ordered W0.25Mo0.75S2 (P-6m2) by HSE06@PBE -> calculated band gap 1.25 eV
L10 NiFe (P4/mmm) by WC -> density of states within about 0.2 eV of the Fermi level 0.641 states/eV per atom, mean Fermi velocity 4.518 10⁵ m/s, spin polarisation near the Fermi level -40.57 %, largest spin moment on one atom 2.652 μB; vs experiment: NiFe (alloy, Fm-3m): ordered moment 2.6 μB (for Fe, neutron diffuse scattering)
Li4PCl (R-3m), (0001)-plane biaxial strain: -4.5%, cell clamped out of plane by DFT (PBEsol) -> mean distance to the nearest neighbour 2.380 Å, shortest distance from Cl to its first shell of neighbours 2.595 Å, longest distance from Cl to its first shell of neighbours 2.595 Å
YIn4N5 (I4/m) by DFT (PBE) (remark: without LO-TO splitting) -> highest zone-center phonon 515 cm⁻¹
ordered PdGe0.25Si0.75 (Pm) by DFT (PBE) -> density 7.836 g/cm³, mean distance to the nearest neighbour 2.471 Å, lattice constant a 5.729 Å, lattice constant b 3.454 Å, lattice constant c 6.239 Å, β of the conventional cell 90.03 °
Cd3ZnS3Se (P3m1) by DFT (LDA) -> shear modulus (Hill average) 18.89 GPa, Young's modulus (Hill average) 51.79 GPa, elastic constant C11 91.73 GPa, elastic constant C12 55.69 GPa, elastic constant C13 49.24 GPa
tetrairon nitride (Pm-3m) by LAK -> density of states within about 0.2 eV of the Fermi level 0.485 states/eV per atom, spin polarisation near the Fermi level -69.23 %, largest spin moment on one atom 3.019 μB; vs experiment: ordered moment 2.98 μB (γ' antiperovskite, for Fe, corner site Fe I)
ω-hafnium by CHGNet 0.3.0 (machine-learned potential) (remark: without LO-TO splitting) -> highest zone-center phonon 88 cm⁻¹
orthorhombic barium orthosilicate (Pnma) by HSE06@PBE -> calculated band gap 6.64 eV
PtAu (R-3m) by EAM (force field) -> shear modulus (Hill average) 45.51 GPa, Young's modulus (Hill average) 125.7 GPa, energy relative to the P-6m2 structure -16.32 meV/atom, Poisson's ratio (Hill average) 0.381, longitudinal speed of sound in a polycrystal 3.522 km/s, transverse speed of sound in a polycrystal 1.546 km/s
RhCu (Cmmm), at 12 GPa by DFT (r2SCAN) -> lattice constant a 2.657 Å, lattice constant b 4.381 Å, lattice constant c 4.257 Å, density 11.15 g/cm³, mean distance to the nearest neighbour 2.509 Å, shortest distance from Cu to its first shell of neighbours 2.509 Å
Pb4S2SeTe (Pm) by r2SCAN+rVV10 -> formation energy -0.60 eV per atom